First-principles data

[r2SCAN] Fe₆Ga₂B [Fm3̄m]: largest atomic moment = 2.46 μB, magnetisation = 1.61 T, size of the spin polarisation at Fermi level = 60 %, lead of parallel spins over the best other order = 126 meV per magnetic atom
[r2SCAN+U] Al₃CrO₆ [R3]: largest atomic moment = 2.42 μB, magnetisation = 0.00 T, lead of parallel spins over the best other order = -2 meV per magnetic atom
[r2SCAN+U] Fe₂O(SO₄)₂ [C2/m]: largest atomic moment = 3.71 μB, magnetisation = 0.00 T, lead of parallel spins over the best other order = -200 meV per magnetic atom
[r2SCAN+U] Hf₂MoO₆ [P1̄] (remark: the magnetic order is undecided): largest atomic moment = 1.15 μB, magnetisation = 0.23 T, lead of parallel spins over the best other order = 0.0 meV per magnetic atom
[r2SCAN] Mg3FeO6 [P1]: largest atomic moment = 2.41 μB, magnetisation = 0.00 T
[r2SCAN] PuGa₄ [Imma]: largest atomic moment = 5.00 μB, magnetisation = 0.00 T, size of the spin polarisation at Fermi level = 0.00 %, lead of parallel spins over the best other order = -61 meV per magnetic atom
[r2SCAN+U] Mn3(AsO4)2 [P21/c] (remark: the magnetic order is undecided): largest atomic moment = 4.25 μB, magnetisation = 0.34 T, lead of parallel spins over the best other order = -9 meV per magnetic atom
[r2SCAN] ThSb [Pm3̄m] (remark: the magnetic order is undecided): largest atomic moment = 0.36 μB, magnetisation = 0.14 T, size of the spin polarisation at Fermi level = 1 %, lead of parallel spins over the best other order = 4 meV per magnetic atom
[HSE06] NiVO₄ [C2/m]: largest atomic moment = 0.90 μB, magnetisation = 0.18 T, lead of parallel spins over the best other order = -1 meV per magnetic atom
[r2SCAN] Sr₂CuCrO₃S [P4/nmm]: largest atomic moment = 2.23 μB, magnetisation = 0.00 T, lead of parallel spins over the best other order = -11 meV per magnetic atom
[r2SCAN] ReNi [P4/mmm] (remark: the magnetic order is undecided): largest atomic moment = 0.21 μB, magnetisation = 0.13 T, size of the spin polarisation at Fermi level = 26 %, lead of parallel spins over the best other order = 1 meV per magnetic atom
[r2SCAN] Mn2NiPtSb2 [R3m]: largest atomic moment = 3.99 μB, magnetisation = 0.86 T, size of the spin polarisation at Fermi level = 44 %, lead of parallel spins over the best other order = 131 meV per magnetic atom
[r2SCAN+U] Tl₂MoF₅ [C2/c]: largest atomic moment = 1.73 μB, magnetisation = 0.00 T, lead of parallel spins over the best other order = -4 meV per magnetic atom
[r2SCAN] YZrCo₆B₄ [Pmmm] (remark: the magnetic order is undecided): largest atomic moment = 0.60 μB, magnetisation = 0.02 T, size of the spin polarisation at Fermi level = 15 %
[r2SCAN] orthorhombic CaFeO₃ (remark: the magnetic order is undecided): largest atomic moment = 3.43 μB, magnetisation = 0.00 T, size of the spin polarisation at Fermi level = 0.00 %, lead of parallel spins over the best other order = -2 meV per magnetic atom; vs experiment: ordered moment 3.5 μB (for Fe, the larger of two Fe moments, in a spiral model, at 15 K, by neutron diffraction, on a powder)
[r2SCAN] MoMnPt₆ [P4/mmm]: largest atomic moment = 4.22 μB, magnetisation = 0.55 T, size of the spin polarisation at Fermi level = 24 %, lead of parallel spins over the best other order = 11 meV per magnetic atom